* LaAcK₂Te₄ (space group P2/m, No. 10): DFT-PBEsol hole mass (harmonic mean over directions) 0.454 m_e, shear modulus (Hill average) 14.88 GPa, Young's modulus (Hill average) 37.41 GPa, Poisson's ratio (Hill average) 0.257, longitudinal speed of sound in a polycrystal 2.987 km/s
* BiAuKCs (space group Ama2, No. 40): DFT-PBEsol shear modulus (Hill average) 5.16 GPa, Young's modulus (Hill average) 13.83 GPa, highest zone-centre vibration of the computed cell 150.8 cm⁻¹, energy of mixing from Cs2AuBi and K2AuBi in the Cmcm structure 13.05 meV/atom, Poisson's ratio (Hill average) 0.340, longitudinal speed of sound in a polycrystal 1.854 km/s
* BaGeF6 (space group Fm-3m): DFT-PBEsol Poisson's ratio (Hill average) 0.343
* zirconium disulphide (space group P6₃mc, No. 186), ε = +3% along [11-20], all other strain components zero: r2SCAN+D3(BJ) (remark: without LO-TO splitting) highest zone-center phonon frequency 342 cm⁻¹ [measured: unstrained ZrS2 (P-3m1): highest zone-centre phonon 335 cm⁻¹ (Raman at room temperature)]
* ordered RuAl₂.₂₅In₀.₇₅ (space group P2/m, No. 10): DFT-PBEsol shear modulus (Hill average) 65.95 GPa, Young's modulus (Hill average) 165.5 GPa, highest zone-centre vibration of the computed cell 406.0 cm⁻¹, Poisson's ratio (Hill average) 0.255, longitudinal speed of sound in a polycrystal 5.939 km/s, transverse speed of sound in a polycrystal 3.407 km/s
* Mo2O3 (space group R-3c), +1.5% uniaxial strain along [11-20], other dimensions held: TASK calculated band gap 0.0 eV
* ordered Mg₀.₇₅Cd₀.₂₅O (space group Pmmm, No. 47): DD-RSH-CAM calculated smallest direct gap 5.994 eV
* InAgC₄N₄ (space group P-43m, No. 215): vdW-DF3-opt2 bulk modulus 30 GPa
* BaGeF (space group R-3m, No. 166): DFT-r2SCAN volume 24 Å³ per atom
* CuAgHgSnSe2Te2 (space group C2): DFT-HSE06 volume 29 Å³ per atom
* Li₂Mg₂SbBi (space group P4mm, No. 99): TASK mean electron effective mass 0.57 electron masses
* TiSi₄C₅ (space group I-4, No. 82): GFN1-xTB (tight binding) (remark: without LO-TO splitting) highest zone-center phonon frequency 736 cm⁻¹
* Pt5InAl4 (space group P4/mmm): MACE-MPA-0 (machine-learned potential) lowest optical phonon at the zone centre (negative if imaginary) 19.02 cm⁻¹
* Cd₂AsI (space group I-42d, No. 122), under an applied pressure of 3 GPa: DFT-HSE06 lowest optical phonon at the zone centre (negative if imaginary) 21.64 cm⁻¹
* InZr₃C (space group Pm-3m, No. 221): DFT (LDA) density of states within about 0.2 eV of the Fermi level 0.500 states/eV per atom
* monoclinic tungstia (space group P2₁/c, No. 14), -2% axial strain in the [100] direction: PET-OMat-S (machine-learned potential) (remark: without LO-TO splitting) highest zone-center phonon frequency 1011 cm⁻¹